Calculated properties

Crystal & Symmetry & System & Method & Remark & Result & experiment \\
\hline
Pd$_3$TeSe$_3$ & Cm & - & r²SCAN & - & bulk modulus 75 GPa & - \\
TiWMoAl intermetallic & F$\bar{4}$3m & (110) facet, d$_{slab}$ = 6.6 Å & r2SCAN+SOC & - & density of states within about 0.2 eV of the Fermi level 0.767 states/eV per atom & - \\
rubidium sodium mercury bromide RbNaHg$_2$Br$_6$ & R$\bar{3}$ & (11$\bar{2}$0) facet, d$_{slab}$ = 7.1 Å & HSE06 & doubtful: the cells may differ in a second way, such as a distortion that only some of them made, so their differences needn't come from the stated change & calculated smallest direct gap 3.745 eV & - \\
barium chromium sulfide BaCrS$_2$ & P4/nmm & (100) facet, d$_{slab}$ = 6.8 Å & SevenNet-l3i5 (machine-learned potential) & - & surface energy 0.45 J/m² & - \\
BaMnN3 & Cmcm & (100) surface, 6.2 Å film & GGA-PBEsol & doubtful: the cells may differ in a second way, such as a distortion that only some of them made, so their differences needn't come from the stated change & net moment 0.13 μB per atom & - \\
YAgAl4Ge2 & R-3m & (11-20) surface, 4.2 Å film & HSE06 & doubtful: it includes the strain energy of another functional's geometry & surface energy 0.99 J/m² & - \\
Mo2ReS5Te & Cm & sheet, 1 layer & rVV10 & - & cleavage energy 0.47 J/m² & - \\
lead cadmium sulfide Pb$_4$CdS$_5$ & I4/m & - & r2SCAN+SOC & - & energy of formation -0.59 eV per atom & - \\
GeSi$_7$ & Pmma & neutral Ge antisite on the Si site (site 2 of 5), 32 atoms/cell & HSEsol & - & calculated widest gap near the Fermi level 0.992 eV; calculated gap between filled and empty levels 0.992 eV & - \\
CaLa$_2$In$_9$ intermetallic & P4/mmm & neutral In vacancy (site 4 of 4), 24-atom cell, chemical potentials of the pure elements & PET-OMAD-S (machine-learned potential) & - & defect formation energy 0.99 eV & - \\
Pt$_5$Cu$_6$ intermetallic & P1 & neutral Pt vacancy (site 2 of 5), 33 atoms/cell & r²SCAN & - & mean outward shift of the defect site's first shell of neighbours -0.048 Å; largest shift of a host atom 0.113 Å & - \\
calcium cobalt phosphide CaCo$_2$P$_2$ & I4/mmm & (100) facet, d$_{slab}$ = 3.8 Å & PET-OMat-S (machine-learned potential) & - & surface energy 1.27 J/m² & - \\
Ti$_3$Mo$_3$Al$_2$ intermetallic & R32 & (10$\bar{1}$0) facet, d$_{slab}$ = 8.1 Å & HISS & doubtful: it includes the strain energy of another functional's geometry & surface energy 2.45 J/m² & - \\
zirconium tungsten aluminum carbide Zr$_3$W$_3$Al$_2$C$_4$ & P$\bar{3}$m1 & neutral Al vacancy, 48 atoms/cell & r²SCAN & - & density of states within about 0.4 eV of the Fermi level 0.380 states/eV per atom & - \\
Al$_4$Ga$_3$BN$_8$ & Cm & substitutional Sn impurity at the Ga site (site 2 of 2), on 1 of 12 sublattice sites & r²SCAN & - & substitution energy 3.87 eV & - \\
W$_2$SeTe$_3$ & - & sheet & r²SCAN & doubtful & electron affinity 3.86 eV & - \\
pseudo-hollandite Cr$_5$TlSe$_8$ & - & neutral Tl interstitial, 28-atom cell, chemical potentials of the pure elements & MACE-MPA-0 (machine-learned potential) & - & defect formation energy 0.76 eV & - \\
Cd$_4$SeTe$_3$ & Pc & neutral Te vacancy (site 2 of 3), 32 atoms/cell & GGA-PBEsol & - & calculated widest gap near the Fermi level 0.793 eV; calculated gap between filled and empty levels 0.793 eV & - \\
BaGe$_7$P$_{12}$ & R$\bar{3}$ & - & SG4 & - & elastic constant C13 16.67 GPa; elastic constant C33 87.58 GPa; elastic constant C44 28.74 GPa; Poisson's ratio (Hill average) 0.190 & - \\
NbTa$_3$C$_2$N$_2$ & P$\bar{6}$m2 & - & r²SCAN & - & lattice constant a 2.993 Å; lattice constant c 11.48 Å & - \\
SrZnSn$_2$ intermetallic & P2$_1$/m & (010) facet, d$_{slab}$ = 11.3 Å & r²SCAN & - & density of states within about 0.2 eV of the Fermi level 0.390 states/eV per atom & - \\
dicesium plutonyl tetrachloride (Cs$_2$PuO$_2$Cl$_4$) & C2/m & - & PET-OMat-S (machine-learned potential) & - & volume 32.6 Å³ per atom & volume 29.50 Å³/atom (141 K, diffraction) \\
AgCu$_2$Al$_4$ intermetallic & I4mm & substitutional Mn impurity at the Cu site (next to 8 Al and 4 Cu), on 1 of 10 sublattice sites & r2SCAN+rVV10 & - & density of states within about 0.4 eV of the Fermi level 0.361 states/eV per atom; spin polarisation near the Fermi level -4.95 %; net spin moment of the cell 3.461 μB; largest spin moment on one atom 3.270 μB & - \\
Pd$_6$Ag$_5$Sn intermetallic & P2/m & neutral Sn antisite on the Ag site (next to 2 Ag, 8 Pd and 2 Sn), 24 atoms/cell & r2SCAN+SOC & - & density of states within about 0.4 eV of the Fermi level 0.300 states/eV per atom & - \\
Al$_3$Cu$_2$RhScZr$_2$ & Amm2 & - & MACE-MPA-0 (machine-learned potential) & - & volume 17.2 Å³ per atom & - \\
molybdenum hemicarbide (Mo$_2$C) & Pnnm & neutral Mo vacancy, 24-atom supercell, Mo-rich conditions & HSE06 & doubtful: it includes the strain energy of another functional's geometry & defect formation energy 2.94 eV & - \\
Pb$_2$STe & R$\bar{3}$m & neutral Pb antisite on the S site, 32-atom cell, chemical potentials of the pure elements & GGA-PBEsol & - & defect formation energy 2.80 eV & - \\
rubidium sodium bromide Rb$_2$Na$_3$Br$_5$ & C2/m & (010) facet, d$_{slab}$ = 4.5 Å & GGA-PBEsol & - & ionization potential 5.88 eV & - \\
Sn$_4$TaS$_7$Se$_3$ & P3m1 & substitutional In impurity at the Sn site (site 3 of 4), on 1 of 12 sublattice sites & r2SCAN+SOC & - & density of states within about 0.4 eV of the Fermi level 0.212 states/eV per atom & - \\
palladium sulfide Pd$_3$S & Cmcm & substitutional P impurity at the S site, on 1 of 8 sublattice sites & r²SCAN & - & lattice constant a 7.348 Å; lattice constant b 5.361 Å; lattice constant c 6.397 Å; mean distance from the doped site to its 6 nearest neighbours 2.312 Å; change in volume per atom -0.180 % & - \\
lanthanum platinum palladium boride La$_2$Pt$_2$Pd$_4$B & I4/mmm & - & TASK & - & density of states within about 0.4 eV of the Fermi level 0.310 states/eV per atom & - \\
Fr2Se & - & (110) film, about 15 Å thick & r²SCAN & - & calculated smallest direct gap 1.620 eV & - \\